Simulation summary

1. (010)-oriented Ca3Sr4Zn2 surface (C2/m), slab thickness = 6.3 Å: WC density of states within about 0.2 eV of the Fermi energy 0.824 states/eV per atom
2. FeGeHf (P4/nmm): r²SCAN-L density of states within about 0.2 eV of the Fermi energy 0.654 states/eV per atom
3. (110)-oriented Co4NiPd surface (Amm2), slab thickness = 4.3 Å: HSE06 (remark: doubtful: the cells may be in different spin or electronic states, so their differences needn't come from the stated change) density of states within about 0.2 eV of the Fermi energy 0.169 states/eV per atom, degree of spin polarisation around E_F 8.01 %, maximum atom-resolved spin moment 2.270 Bohr magnetons
4. (110)-oriented Ga2MnPd surface (P4/mmm), slab thickness = 3.9 Å: LDA density of states within about 0.2 eV of the Fermi energy 0.673 states/eV per atom, degree of spin polarisation around E_F -39.10 %, maximum atom-resolved spin moment 3.188 Bohr magnetons
5. (110)-oriented PdSc2Zr surface (P4/mmm), slab thickness = 9.3 Å: r²SCAN+SOC density of states within about 0.2 eV of the Fermi energy 0.902 states/eV per atom
6. Pd2Au2AgCu2 (C2/m), (001) surface, 17.7 Å film: HSEsol density of states within about 0.2 eV of the Fermi energy 0.221 states/eV per atom
7. (001)-oriented Al2CaGa surface (Pnma), slab thickness = 5.6 Å: r2SCAN (remark: doubtful) density of states within about 0.2 eV of the Fermi energy 0.428 states/eV per atom
8. VW8 (I4/mmm), (110) surface, 19.9 Å film: BEEF-vdW (remark: doubtful) density of states within about 0.2 eV of the Fermi energy 0.583 states/eV per atom
9. (11-20)-oriented ordered InTe0.4Se0.4S0.2 surface (R3m), slab thickness = 8.3 Å: SG4 density of states within about 0.2 eV of the Fermi energy 0.262 states/eV per atom
10. (110)-oriented GaNSr surface (P4/nmm), slab thickness = 10.7 Å: vdW-DF2 density of states within about 0.2 eV of the Fermi energy 0.208 states/eV per atom
11. (100)-oriented Hf2Mg3N6Ta surface (C2/m), slab thickness = 6.6 Å: HSE06 density of states within about 0.2 eV of the Fermi energy 0.146 states/eV per atom
12. Ni2P2Ta, (11-20)-oriented slab, ≈15-Å-thick layer with the outermost Ni substituted by Co, indices in the ordered crystal's lattice basis: r2SCAN density of states within about 0.2 eV of the Fermi energy 0.457 states/eV per atom, degree of spin polarisation around E_F -7.48 %, maximum atom-resolved spin moment 1.421 Bohr magnetons
13. BaAuAgGe2 (I-4m2), (100) surface, 4.6 Å film: r²SCAN+SOC density of states within about 0.2 eV of the Fermi energy 0.608 states/eV per atom
14. (100)-oriented CuNb6Ni surface (I4/mmm), slab thickness = 6.9 Å: r²SCAN+rVV10 density of states within about 0.2 eV of the Fermi energy 1.087 states/eV per atom
15. (101)-oriented CoPTa4 surface (P4/mcc), slab thickness = 5.7 Å: BEEF-vdW density of states within about 0.2 eV of the Fermi energy 0.948 states/eV per atom
16. Hf3Nb2C3N2 (I4/mmm): HSE06 density of states within about 0.2 eV of the Fermi energy 0.269 states/eV per atom
17. (100)-oriented Al5Co2Hf surface (I4/mmm), slab thickness = 9.8 Å: HSE06 density of states within about 0.2 eV of the Fermi energy 0.406 states/eV per atom
18. TaFe (Pm-3m), (110) surface, 6.4 Å film: PBEsol density of states within about 0.2 eV of the Fermi energy 0.751 states/eV per atom, degree of spin polarisation around E_F 9.89 %, maximum atom-resolved spin moment 0.599 Bohr magnetons, E_MCA (positive: easy axis, negative: easy plane) 0.037 meV atom⁻¹, magnetocrystalline anisotropy energy per unit film area (positive for an easy axis) 0.278 mJ/m², orbital magnetic moment of the most magnetic element 0.006 Bohr magnetons
19. Hf3RuZn2 (P4/mmm): PBEsol density of states within about 0.2 eV of the Fermi energy 0.367 states/eV per atom, G_H 65.00 GPa, Young's modulus (Voigt–Reuss–Hill average) 170.3 GPa, elastic stiffness constant C11 226.6 GPa, elastic stiffness constant C12 116.5 GPa, elastic stiffness constant C13 121.4 GPa
20. (010)-oriented Co7Rh3 surface (Amm2), slab thickness = 12.8 Å: r2SCAN density of states within about 0.2 eV of the Fermi energy 0.789 states/eV per atom, degree of spin polarisation around E_F -60.66 %, maximum atom-resolved spin moment 2.180 Bohr magnetons
21. (010)-oriented LaNi2Zn5 surface (Immm), slab thickness = 7.2 Å: HSE06 density of states within about 0.2 eV of the Fermi energy 0.475 states/eV per atom
22. (010)-oriented Ca3Zn4 surface (Immm), slab thickness = 4.4 Å: TM density of states within about 0.2 eV of the Fermi energy 0.702 states/eV per atom
23. Cu2Ga2LaMg (P-3m1): SG4 density of states within about 0.2 eV of the Fermi energy 0.593 states/eV per atom
24. Ti4RuPd (P4/mmm), (110) surface, 8.6 Å film: OFR2 density of states within about 0.2 eV of the Fermi energy 1.074 states/eV per atom
25. (110)-oriented IrW surface (P4/mmm), slab thickness = 9.7 Å: PBEsol density of states within about 0.2 eV of the Fermi energy 0.839 states/eV per atom
26. AgInSn (F-43m): r²SCAN-L density of states within about 0.2 eV of the Fermi energy 0.416 states/eV per atom, average electron speed at the Fermi level 11.43 10⁵ m/s
27. (101)-oriented B2Fe3 surface (P4/mbm), slab thickness = 3.8 Å: PBEsol density of states within about 0.2 eV of the Fermi energy 0.915 states/eV per atom, degree of spin polarisation around E_F -34.48 %, maximum atom-resolved spin moment 2.308 Bohr magnetons
28. SrZnGa (Imm2), (100) surface, 6.9 Å film: PBEsol density of states within about 0.2 eV of the Fermi energy 0.680 states/eV per atom
29. zirconium(IV) telluride (P6_3mc), 2D sheet, 1 layer thick: LDA density of states within about 0.2 eV of the Fermi energy 0.320 states/eV per atom
30. Ni3Fe (P63/mmc): PBEsol density of states within about 0.2 eV of the Fermi energy 0.802 states/eV per atom, degree of spin polarisation around E_F -58.84 %, maximum atom-resolved spin moment 2.803 Bohr magnetons [experimental value: Ni3Fe (Pm-3m): ordered moment 2.97 μB (for Fe, neutron diffraction)]
31. AuBaMg (P4/nmm): HSEsol density of states within about 0.2 eV of the Fermi energy 0.610 states/eV per atom
32. TiTe2 (P63mc), sheet, 2 layers: LDA density of states within about 0.2 eV of the Fermi energy 0.484 states/eV per atom